Computed values

We ran DFT-PBE on the Ni-Cu-Sn compound Ni3Cu3Sn2 (space group Pmm2) ((001) plane strained biaxially by +1%) and found that its volume per atom is 13.8 Å³ per atom. When ordered W0.625Mo0.375 (space group P2) is calculated with AM05, the volume per atom is 15.6 Å³ per atom. We ran DFT-PBE on MoSiC2 (space group P3m1) (-1.5% biaxial strain in the (0001) plane) and found that its volume per atom is 11.4 Å³ per atom. We ran DFT-PBE on the cesium lithium lanthanum chloride Cs2LiLaCl6 (space group P4/mmm) (P4/mmm ordering, 33% unlike pairs) and found that its volume per atom is 34.6 Å³ per atom. We ran PBE+D3(BJ) on 1T-SnSe2 (space group P-3m1) (uniaxially strained by +1% along [11-20]) and found that its volume per atom is 25.7 Å³ per atom. Measurements on unstrained SnSe2 (P-3m1) find a volume of 25.64 Å³/atom (diffraction). We ran MACE-MPA-0 (machine-learned potential) on the zinc niobium selenide ZnNb2Se6 (space group P42/mnm) (under 8 GPa) and found that its volume per atom is 21.6 Å³ per atom. We ran GFN1-xTB (tight binding) on the indium gallium aluminum nitride In2GaAlN4 (space group Pm) (uniaxially strained by -1% along [010]) and found that its volume per atom is 14.9 Å³ per atom. We ran Tersoff (force field) on high quartz (SiO2) and found that its volume per atom is 14.3 Å³ per atom. When it is measured, the volume is 13.23 Å³/atom (diffraction). We ran DFT-r2SCAN on the zirconium aluminum carbide Zr2Al3C4 (space group P63/mmc) and found that its volume per atom is 12.0 Å³ per atom. When the calcium bismuth tantalum oxide Ca2BiTaO6 (space group P4/mmm) is calculated with DFT-PBE, the volume per atom is 15.2 Å³ per atom. When ordered Hf0.5Zr0.5Se2 (space group R-3m) is calculated with DFT-PBEsol, the volume per atom is 21.1 Å³ per atom. We ran DFT-r2SCAN on SiGe5N8 (space group Pm) (+3% biaxial strain in the (001) plane) and found that its volume per atom is 12.4 Å³ per atom. We ran PET-MAD-S 1.6 (machine-learned potential) on the sodium magnesium antimonide NaMgSb (space group P4/nmm) and found that its volume per atom is 27.2 Å³ per atom. When NaMgSb (P4/nmm) is measured, the volume is 27.57 Å³/atom (diffraction). When Pt2 S2 Se1 Te1 (space group P3m1) is calculated with r2SCAN+rVV10, the volume per atom is 20.8 Å³ per atom. When the titanium niobium nitride Ti7NbN8 (space group C2/m) is calculated with DFT-PBEsol, the volume per atom is 9.5 Å³ per atom. When Si4CSn3 (space group Pm) (+2% uniaxial strain along [010]) is calculated with DFT (LDA), the volume per atom is 21.1 Å³ per atom. When As3 Ga4 In1 P2 (space group R3m) is calculated with DFT-PBEsol, the volume per atom is 22.7 Å³ per atom. We ran DFT-r2SCAN on As2 Ga3 P1 (space group Cm) (ordered variant in Imm2) and found that its volume per atom is 21.9 Å³ per atom. We ran DFT-PBEsol on Nb (under 10 GPa) and found that its volume per atom is 16.7 Å³ per atom. Experimentally, Nb (Im-3m) at ambient pressure has a volume of 17.98 Å³/atom (diffraction). When the barium zinc arsenide BaZn2As2 (space group Pnma) (uniaxially strained by -3% along [100]) is calculated with DFT (LDA), the volume per atom is 21.4 Å³ per atom. Experimentally, unstrained BaZn2As2 (Pnma) has a volume of 23.19 Å³/atom (diffraction). We ran DFT-r2SCAN on ordered Ge0.5Si0.5O2 (space group P-3m1) and found that its volume per atom is 19.0 Å³ per atom. We ran DFT-PBEsol on Mg1 N4 Si2 Zn1 (space group P21) ((001) plane strained biaxially by +1.5%) and found that its volume per atom is 10.7 Å³ per atom. When Sn4SeTe3 (space group P4/mmm) (-3% biaxial strain in the (001) plane) is calculated with PET-OMat-S (machine-learned potential), the volume per atom is 29.9 Å³ per atom. We ran DFT-r2SCAN on zinc-blende Si0.5Sn0.5 and found that its volume per atom is 27.2 Å³ per atom.